cubic LaAlO3 (space group Pm-3m) | PBEsol | a-axis length: 3.771 Å | volumetric mass density: 6.622 g/cc | average distance from each atom to its closest neighbor: 2.042 Å | average distance from Al to its 6 nearest neighbors: 1.886 Å; vs expt.: a = 3.791 Å (cubic perovskite); LaAlO3 (pseudocubic perovskite, R-3c): density 6.51 g/cm³ (single crystal, 298 K)
cesium tetrafluoroaluminate (space group I4̄m2, tetragonal) | PET-MAD-S 1.6 (machine-learned potential) | V/N: 19.2 A^3/atom; vs expt.: CsAlF4 (P-62m): volume 16.12 Å³/atom (diffraction)
Fe₂Co₂PdPtNi₂ (space group R3m, rhombohedral), (1,1) superlattice | EAM (force field) | G_Hill: 50.94 GPa | VRH-averaged elastic modulus E: 138.4 GPa | elastic constant C11: 260.4 GPa | elastic constant C12: 130.3 GPa | elastic constant C13: 104.2 GPa | elastic constant C33: 271.6 GPa
Ag₅CuSn₂ (space group Pmm2, orthorhombic) | PET-MAD-S 1.6 (machine-learned potential) | formation energy from the elements: 0.06 eV atom⁻¹
RbKNb2O6 (space group P4mm), 1 + 1 superlattice | MACE-MPA-0 (machine-learned potential) | V/N: 16.8 A^3/atom
ordered NbAs₀.₅P₀.₅ (space group Imm2, orthorhombic) | MACE-MPA-0 (machine-learned potential) | formation energy from the elements: -0.81 eV atom⁻¹
Cd2SSe (space group P-4m2) | PBE | calculated energy gap: 0.70 eV
Bi2Te3, sheet, two layers, turned 180°, Te over a deeper Te | rev-vdW-DF2 (remark: doubtful) | electron affinity χ: 4.52 eV
SnGeS₃Se (space group P3m1, trigonal), (2,2) superlattice | optB88-vdW | formation energy from the elements: -0.30 eV atom⁻¹
ordered Si₀.₅Ge₀.₅O₂ (space group Pmma, orthorhombic), (2,2) superlattice | rigid-ion Morse (force field) | V/N: 18.9 A^3/atom
ordered Sn₀.₇₅Si₀.₁₂₅Ge₀.₁₂₅ (space group P4̄m2, tetragonal), (3,3) superlattice | PBEsol | formation energy from the elements: 0.07 eV atom⁻¹
B₄AsPSb₂ (space group R3m, rhombohedral), (2,2) superlattice | PBEsol | orientationally averaged effective hole mass (harmonic average): 0.237 m_e